{"formula": "cubic lithium iodide", "xc": "PBEsol", "remark": "without LO-TO splitting", "ω_max(Γ) [cm⁻¹]": 161, "experimental value": "LiI (Fm-3m): highest zone-centre phonon 144 cm⁻¹ (film, far-infrared transmission)"}